Computed values

With PBEsol, we obtain for PdAuSn8 (C2) a lattice parameter a of 6.520 Å, a lattice parameter b of 11.49 Å and a c-axis lattice parameter of 6.463 Å. With r²SCAN, we obtain for Cu replacing Ir (Cu_Ir) in IrNiSi2 (Pmn21, No. 31) (25% Cu) a lattice parameter a of 3.340 Å, a lattice parameter b of 5.332 Å, a c-axis lattice parameter of 5.883 Å, a mean dopant-site bond length (CN = 10) of 2.555 Å and a relative change in volume per atom of -1.387 %. With PBE, we obtain for Hf3SrBa2O9 (Cmmm, No. 65) a lattice parameter a of 5.925 Å, a lattice parameter b of 17.76 Å and a c-axis lattice parameter of 4.187 Å. Calculations on rock-salt vanadium carbide (Fm-3m, No. 225) with LDA yield a lattice parameter a of 4.088 Å. Experimentally, it has a = 4.18 Å (NaCl type). Calculations on CuAgO (Cmme, No. 67) with PBE yield a lattice parameter a of 6.064 Å, a lattice parameter b of 7.430 Å and a c-axis lattice parameter of 4.219 Å. With PBE, we obtain for O replacing P (O_P) in gallium phosphide (GaP) (P3m1, No. 156) (1 in 18) a lattice parameter a of 3.858 Å, a c-axis lattice parameter of 6.341 Å, a mean dopant-site bond length (CN = 4) of 2.167 Å and a relative change in volume per atom of -2.004 %. Calculations on SnPtSSe3 (Pm) with rev-vdW-DF2 yield a lattice parameter a of 6.519 Å, a lattice parameter b of 3.782 Å, a c-axis lattice parameter of 11.08 Å, a density ρ of 7.088 g/cm^3, a mean distance to the closest neighbouring atom of 2.519 Å and a lattice angle β of the conventional cell of 91.18 deg. Calculations on BiIn7Au4 (Amm2, No. 38) with PBE yield a lattice parameter a of 4.746 Å, a lattice parameter b of 9.581 Å and a c-axis lattice parameter of 13.42 Å. Calculations on In replacing Au (In_Au) in Sn3CuAu2 (R-3c, No. 167) (25% In) with PBEsol yield a lattice parameter a of 7.620 Å, a mean dopant-site bond length (CN = 8) of 2.914 Å and a relative change in volume per atom of 4.577 %. With PBE, we obtain for Mg replacing Li (Mg_Li) in LiC (Immm, No. 71) (under -1% of biaxial strain in the (001) plane, 1 in 32) a lattice parameter a of 3.592 Å, a lattice parameter b of 4.782 Å, a c-axis lattice parameter of 5.417 Å, a mean dopant-site bond length (CN = 7) of 2.344 Å and a relative change in volume per atom of 0.551 %. With r²SCAN, we obtain for Fe replacing Cr (Fe_Cr) in CrSr3N3 (P63/m, No. 176) (1 in 4) a lattice parameter a of 7.747 Å, a c-axis lattice parameter of 5.240 Å, a mean dopant-site bond length (CN = 3) of 1.765 Å and a relative change in volume per atom of -0.795 %. With PBE+D3(BJ), we obtain for I replacing Se (I_Se) (site 2 of 5) in ZrHf3Se5Te3 (Pm, No. 6) (1 in 10) a lattice parameter a of 6.542 Å, a lattice parameter b of 3.790 Å, a c-axis lattice parameter of 12.83 Å, a mean dopant-site bond length (CN = 3) of 2.956 Å and a relative change in volume per atom of 1.740 %. Calculations on In replacing Ir (In_Ir) in Pt7Ir (Cmmm, No. 65) (1 in 4) with PBEsol yield a lattice parameter a of 5.554 Å, a lattice parameter b of 11.08 Å, a c-axis lattice parameter of 3.916 Å, a mean dopant-site bond length (CN = 12) of 2.791 Å and a relative change in volume per atom of 0.957 %. With PBEsol, we obtain for Ge replacing Sb (Ge_Sb) in Al3As2Sb (P3m1, No. 156) (1 in 4) a lattice parameter a of 4.081 Å, a c-axis lattice parameter of 10.17 Å, a mean dopant-site bond length (CN = 4) of 2.450 Å and a relative change in volume per atom of -2.164 %. Calculations on AlAg (P-6m2, No. 187) with PBE yield a lattice parameter a of 2.978 Å and a c-axis lattice parameter of 4.408 Å. With PBEsol, we obtain for TaTiVC3 (I4mm, No. 107) a lattice parameter a of 3.046 Å, a c-axis lattice parameter of 12.85 Å, a density ρ of 8.794 g/cm^3, a mean distance to the closest neighbouring atom of 2.087 Å and a minimum atomic pair distance r_min of 2.038 Å. Calculations on Zr replacing vanadium (Zr_V) (next to 6 Si, 4 Ta and 2 V) in MoTaV2Si4 (Pmm2, No. 25) (25% Zr) with PBEsol yield a lattice parameter a of 2.936 Å, a lattice parameter b of 7.871 Å, a c-axis lattice parameter of 5.062 Å, a mean dopant-site bond length (CN = 12) of 2.823 Å and a relative change in volume per atom of 4.765 %. With PBEsol, we obtain for AlGaIn2Sb4 (Pmm2, No. 25) a lattice parameter a of 4.484 Å, a lattice parameter b of 8.955 Å, a c-axis lattice parameter of 6.308 Å, a density ρ of 5.332 g/cm^3, a mean distance to the closest neighbouring atom of 2.707 Å and an average distance between Sb and its 4 nearest neighbours of 2.741 Å. With PBE+D3(BJ), we obtain for CdHgI4 (P-4m2) a lattice parameter a of 4.416 Å and a c-axis lattice parameter of 12.43 Å. Calculations on Nb replacing vanadium (Nb_V) in rutile vanadium dioxide (P42/mnm, No. 136) (1 in 8) with LDA yield a lattice parameter a of 4.565 Å, a c-axis lattice parameter of 2.759 Å, a mean dopant-site bond length (CN = 6) of 1.971 Å and a relative change in volume per atom of 2.729 %. Calculations on Pb3ZrTi2O9 (Pm) with PBEsol yield a lattice parameter a of 5.793 Å, a lattice parameter b of 3.961 Å, a c-axis lattice parameter of 8.934 Å, a density ρ of 7.998 g/cm^3, a mean distance to the closest neighbouring atom of 2.019 Å and a lattice angle β of the conventional cell of 105.3 deg. With PBE, we obtain for β-germanium nitride (P63/m, No. 176) a lattice parameter a of 8.127 Å, a c-axis lattice parameter of 3.113 Å, a density ρ of 5.108 g/cm^3, a mean distance to the closest neighbouring atom of 1.853 Å and a minimum atomic pair distance r_min of 1.852 Å. Measurements on it find a = 8.032 Å (powder diffraction). Measurements on Ge3N4 (rhombohedral, R-3) find a density of 5.25 g/cm³ (pycnometry). With PBE, we obtain for GeSi5C2 (Pmm2, No. 25) a lattice parameter a of 3.482 Å, a lattice parameter b of 3.483 Å and a c-axis lattice parameter of 9.962 Å. Calculations on silver tin diselenide (AgSnSe2) (R-3m, No. 166) with PBE yield a lattice parameter a of 4.070 Å and a c-axis lattice parameter of 19.74 Å.